First-principles data

formula; symmetry; system; method; remark; formation energy [eV/atom]; measured
bismuth monotelluride (BiTe); Fm-3m; -; r²SCAN; -; -0.1; BiTe (P-3m1): formation enthalpy -34 kJ/mol (298 K, EMF of concentration cells)
Ba2OHI; P-1; P-1 order with 43% unlike pairs; GGA-PBEsol; doubtful: it relaxed to a cell whose proportions differ from the given one's by over 8%; -1.9; -
Zr5Zn2Al; I4/mmm; -; r2SCAN+SOC; doubtful: it includes the strain energy of another functional's geometry; -0.3; -
ScNbF8; Amm2; -; SevenNet-0 (machine-learned potential); -; -3.3; -
WRh4; I4/m; -; r²SCAN; -; -0.1; -
Ta3MoN2; P-3m1; P-3m1 order with 12% unlike pairs; GGA-PBEsol; -; -0.8; -
Mg6MnAs2; P3; -; r²SCAN; doubtful; -0.2; -
SnMoS4; -; 2D form; GGA-PBEsol; -; -0.4; -
LuCuP2Se6; P-31c; -; r2SCAN+D3(BJ); -; -0.6; -
In2AlSb2As; P3m1; -; r²SCAN; -; -0.3; -
MgZn2SeTe2; P3m1; -; PET-OMat-S (machine-learned potential); -; -0.7; -
RhRu7; Fm-3m; -; GGA-PBEsol; -; 0.1; -
MgCeNi2P2; P-3m1; -; RPA@r2SCAN; -; -1.0; -
NbTaIr6; P-6m2; -; GGA-PBEsol; -; -0.7; -
PuSi3; P4/mmm; -; LDA; doubtful: it includes the strain energy of another functional's geometry; -0.5; -
CrAl; Fd-3m; -; SevenNet-0 (machine-learned potential); -; -0.1; -